Calculations on Be2Zn2TeSe3 (Pm) (+1% biaxial strain in the (100) plane) with DFT (r2SCAN) (remark: without LO-TO splitting) yield a highest-frequency Γ mode without LO–TO splitting of 486 cm⁻¹.

Calculations on W6RuCo (Pm-3) with PET-OMat-S (machine-learned potential) yield a formation energy from the elements of 0.14 eV/atom.

With HSEsol, we obtain for AlLa3Li3Mg2Y3 (#44) a cell volume per atom of 27.5 Å³ per atom.

Calculations on Ca2Mg2SnGe (Imma) with DFT-LDA yield a cell volume per atom of 24.5 Å³ per atom.

With DFT (r2SCAN), we obtain for LuO (P63/mmc) a density ρ of 12.20 g cm⁻³, a mean NN distance of 2.351 Å, a unit cell dimension a of 3.296 Å, a lattice constant c of 5.525 Å and a mean distance d_avg of the 6 nearest atoms from the Lu site of 2.351 Å.

With r²SCAN+D3(BJ)-ATM, we obtain for S5Se3Zr4 (#8) a formation energy from the elements of -1.57 eV/atom.

Calculations on Mg2Cd2Hg2Te3S3 (C2) with PET-MAD-S 1.6 (machine-learned potential) yield a shear modulus (VRH average) of 15.43 GPa, a Hill Young's modulus EH of 41.57 GPa, a maximum phonon frequency at Γ (simulation cell) of 335.5 cm⁻¹, a mixing enthalpy with respect to Imm2 MgCdHgS3 and Imm2 MgCdHgTe3 of 26.81 meV per atom, a Poisson's ratio from the Hill-averaged bulk and shear moduli of 0.347 and a polycrystalline longitudinal sound velocity of 3.482 km/s.

With DFT-LDA, we obtain for AgPbSc (#216) a lowest zone-centre optic mode frequency (negative when imaginary) of 147.2 cm⁻¹.

Calculations on epsilon-FeSi-type NiSi ((001) biaxial strain, ε = -3%) with hybrid DFT (HSE06) yield a lowest zone-centre optic mode frequency (negative when imaginary) of 94.92 cm⁻¹.

Calculations on AlAs4Ga2Tl (#121) with BEEF-vdW yield a bulk modulus B of 53 GPa.

Calculations on FeMn4Ni4 (#139) with BLYP (remark: not the ground state; doubtful) yield a magnetization M of 0.02 μB/atom.

Calculations on CsS (Immm) with SCAN+rVV10 yield a computed band gap Eg of 1.94 eV.

Calculations on CaPdCuP2 (I-4m2) with DFT (PBEsol) yield a cell volume per atom of 15.7 Å³ per atom.

With r²SCAN+SOC, we obtain for AgCa2Sn (#123) a density of states within about 0.2 eV of the Fermi energy of 0.413 states/eV per atom.

Calculations on In4NPAs2 (P3m1) with hybrid DFT (HSE06) yield a Debye characteristic temperature from elastic data of 261.3 K.

Calculations on B4VZr (#71) with DFT (r2SCAN) yield a density of states within about 0.2 eV of the Fermi energy of 0.380 states/eV per atom, a direction-averaged Drude plasma frequency of 5.193 eV and a mean ρ0 × λ over crystal directions of 9.759 10⁻¹⁶ Ω m².

With DFT (r2SCAN), we obtain for Os2Se5 (#12) a cell volume per atom of 23.7 Å³ per atom.

Calculations on Se2Ti (#160) with vdW-DF2 yield a cell volume per atom of 25.3 Å³ per atom. As measured, Se2Ti (P-3m1) has a volume of 21.60 Å³/atom (diffraction).

Calculations on In2S2Se (#166) with PET-OMat-S+D3(BJ) (machine-learned potential) yield an elastic stiffness c44 of 14.74 GPa and a Poisson's ratio from the Hill-averaged bulk and shear moduli of 0.256.

With PBEsol+SOC, we obtain for Cu8Sc2TiZr (#139) a computed band gap Eg of 0.00 eV.

With DFT (PBEsol), we obtain for NaSSeY (#160) a cell volume per atom of 23.5 Å³ per atom.

With DFT (PBEsol), we obtain for AlO6ScW (#163) (remark: without LO-TO splitting) a highest-frequency Γ mode without LO–TO splitting of 811 cm⁻¹.

With hybrid DFT (HSE06), we obtain for SnZr (#123) (remark: doubtful: it includes the strain energy of another functional's geometry) a formation energy from the elements of -0.46 eV/atom.

With DFT (PBEsol), we obtain for LiPdH (P4/mmm) a formation energy from the elements of -0.45 eV/atom.